Computed values

cubic InAg2Sc [Fm-3m]
functional: PBEsol
volume: 18.6 A^3/atom
experiment: volume = 18.97 Å³/atom (diffraction)

monoclinic MoTi3Si3Ge [Pm], -2% (001) biaxial strain
functional: PET-MAD-S 1.6 (machine-learned potential)
ΔE vs. the undeformed cell: 7.984 meV atom⁻¹
average in-plane stress (tensile positive): -4.300 GPa

defect chalcopyrite cadmium gallium telluride [I-4]
functional: PBEsol
volume: 31.3 A^3/atom
experiment: volume = 31.32 Å³/atom (diffraction)

cubic ordered Cd0.25Zn0.75Se [P-43m], +0.8% (001) biaxial strain
functional: PBEsol
computed E_g^dir: 0.915 eV
experiment: Cd0.25Zn0.75Se (alloy, F-43m): band gap = 2.46 eV (film, 15 K, photoluminescence)

GaPO4 [I-4], +2.4% uniaxial strain along [110]
functional: LDA
volume: 13.5 A^3/atom
experiment: unstrained GaPO4 (P3121): volume = 12.60 Å³/atom (173 K, diffraction)

HfZrNbN3 [P-3m1]
functional: PBE
formation energy from the elements: -1.48 eV/atom

Cd3Al [P4/mmm], on the lattice of Ga3Al
functional: PET-OMAD-S (machine-learned potential)
lowest zone-centre optic mode frequency (negative when imaginary): 68.26 1/cm

Ti [Im-3m]
functional: SevenNet-0 (machine-learned potential)
volume: 17.2 A^3/atom
experiment: volume = 17.68 Å³/atom (298 K, diffraction)